Computed values

Cu3Co4Ge2 [P-3m1, trigonal] was studied in r²SCAN, where its frequency of the lowest Γ-point optical mode (negative values denote imaginary frequencies) equals 94.61 cm-1.

Nb2PtAl3 [P63/mmc] was studied in r²SCAN, where its density of states within about 0.4 eV of the Fermi energy equals 0.391 states/eV per atom.

full-Heusler MnFe2Si (-1.5% uniaxial strain parallel to [001]) was studied in PET-OMat-S (machine-learned potential) (remark: without LO-TO splitting), where its ω_max(Γ) equals 346 cm-1.

zircon-type LuVO4 (+2.4% biaxial strain parallel to (001), zero out-of-plane strain) was studied in PBEsol, where its computed band gap Eg equals 2.9 eV. In the lab, unstrained LuVO4 (I41/amd) shows a band gap of 3.8 eV (single crystal).

ordered AlAs0.5Sb0.5 [Pmn2_1, orthorhombic] was studied in PBEsol, where its volume equals 26 Å3/atom.

zinc blende ZnSe was studied in SOGGA, where its volume equals 22 Å3/atom. In experiments on ZnSe (F-43m), the volume is 22.76 Å³/atom (diffraction).

SbS [P-3m1, trigonal] was studied in rVV10, where its frequency of the lowest Γ-point optical mode (negative values denote imaginary frequencies) equals 17.23 cm-1.

Within r²SCAN, LaY3P4 [Pm-3m, cubic] is found to have a transverse sound velocity vt of the polycrystalline aggregate of 3.595 km/s and a ΘD (elastic) of 409.2 K.

ordered In0.5Ga0.5 [P4/mmm, tetragonal] was studied in SCAN, where its computed band gap Eg equals 0.0 eV.

Cs2SrF4 [I4/mmm, tetragonal] was studied in r²SCAN, where its computed band gap Eg equals 6.5 eV.

3R-MoS2 [R3m] (at 1 GPa) was studied in HSE06+D3(BJ), where its computed band gap Eg equals 1.2 eV.

RuCo2Ag [P3m1, trigonal] (under 9 GPa) was studied in PBEsol+SOC, where its density of states within about 0.2 eV of the Fermi energy equals 0.936 states/eV per atom, its highest spin moment of any atom equals 1.657 μ_B and its largest absolute orbital contribution to an atom's magnetic moment equals 0.093 μ_B.

Within PBEsol, BaPdPO6 [P312] is found to have a frequency of the lowest Γ-point optical mode (negative values denote imaginary frequencies) of 93.33 cm-1.

HfFe5 [F-43m, cubic] (under 5 GPa) was studied in PET-OMat-S (machine-learned potential), where its volume equals 13 Å3/atom.

Bi2Sb4As3Se3 [P-1, triclinic] was studied in MACE-MPA-0 (machine-learned potential), where its ΘD (elastic) equals 159.5 K.

Within r²SCAN, ordered Cd0.25Hg0.75S0.25Te0.75 [Amm2, orthorhombic] is found to have a volume of 33 Å3/atom.